{"formula": "PbFCl-type praseodymium oxide chloride", "xc": "PBEsol", "PBEsol Eg of the non-f bands at the Hubbard-I valence [eV]": 4.8}
{"formula": "LaTe3Y", "sg": "R3m", "xc": "rev-vdW-DF2", "volume [Å3/atom]": 36.6}
{"formula": "Na3O5PZn", "sg": "Pna2_1", "xc": "HSE06", "net magnetic moment μ [Bohr magnetons per atom]": 0.00}
{"formula": "KTh2SbTe3", "sg": "Cc", "xc": "r²SCAN+rVV10", "volume [Å3/atom]": 31.7}
{"formula": "Ge2PtRh3V2", "sg": "P-4m2", "xc": "PBE", "volume [Å3/atom]": 14.2}
{"formula": "Ca2Mn3O8", "sg": "R-3m", "xc": "r2SCAN", "remark": "the magnetic order is undecided", "largest site-resolved magnetic moment [μ_B]": 2.55, "magnetic polarization J [T]": 0.70, "lowest energy among non-FM spin configurations, referenced to FM [meV per magnetic atom]": 0.0, "measured": "Ca2Mn3O8 (C2/m): ordered moment = 2 μB (for Mn, 4 K, neutron powder diffraction)"}
{"formula": "thallium antimony ditelluride", "sg": "R-3m", "xc": "HSE06", "calculated band gap [eV]": 0.33}
{"formula": "CrVO4", "sg": "Cmmm", "xc": "PBE", "volume [Å3/atom]": 9.8, "measured": "CrVO4 (Cmcm): volume = 11.38 Å³/atom (diffraction)"}
{"formula": "manganous bromide", "sg": "P-1", "xc": "r²SCAN+rVV10", "splitting (bipolar) [eV]": 0.00}
{"formula": "Ba2BiNbO6", "sg": "R-3", "xc": "PBE", "volume [Å3/atom]": 16.1}
{"formula": "NiPY", "sg": "P6_3/mmc", "xc": "r2SCAN", "formation energy per atom [eV/atom]": -1.33}
{"formula": "BaSr2BN3", "sg": "P4/mmm", "xc": "HSE06", "calculated band gap [eV]": 0.79}
{"formula": "Rb2PtAs2", "sg": "Cmcm", "xc": "r2SCAN", "volume [Å3/atom]": 33.1}
{"formula": "As2Hf6Si", "sg": "P-62m", "xc": "r2SCAN", "volume [Å3/atom]": 18.9}
{"formula": "LiN2P", "sg": "I-42d", "xc": "derived from r²SCAN and from AFQMC on cohesion (with the RPA's size correction)", "volume-normalised AFQMC cohesive energy [eV/Å³]": 0.500}
{"formula": "BaP2S4Si3", "sg": "C2/c", "xc": "r²SCAN+rVV10", "net magnetic moment μ [Bohr magnetons per atom]": 0.00}
{"formula": "KNiCl3", "sg": "P63/mmc", "xc": "r²SCAN+U", "ρ [g cm⁻³]": 2.81, "energy above the convex hull of competing phases [meV per atom]": -10}
{"formula": "ClMo3Se3", "sg": "R-3", "xc": "r²SCAN+rVV10", "formation energy per atom [eV/atom]": -0.73}
{"formula": "alpha-potassium acid fluoride", "sg": "I4/mcm", "xc": "r²SCAN+rVV10", "bulk modulus B0 [GPa]": 35, "measured": "bulk modulus = 25.1 GPa (powder)"}
{"formula": "Cs2Ge4Mg", "sg": "F-43m", "xc": "r2SCAN", "net magnetic moment μ [Bohr magnetons per atom]": 0.00}
{"formula": "CoAsP2", "sg": "Imm2", "xc": "r²SCAN+rVV10", "volume [Å3/atom]": 15.1}
{"formula": "AlMnNi4", "sg": "Cmcm", "xc": "r2SCAN", "formation energy per atom [eV/atom]": -0.35}
{"formula": "RbKPdI6", "sg": "F-43m", "xc": "HSEsol", "net magnetic moment μ [Bohr magnetons per atom]": 0.00}
{"formula": "Be4N4U", "sg": "I4/m", "xc": "r2SCAN", "ρ [g cm⁻³]": 7.20, "energy above the convex hull of competing phases [meV per atom]": 114, "cohesion energy [eV/atom]": 5.63}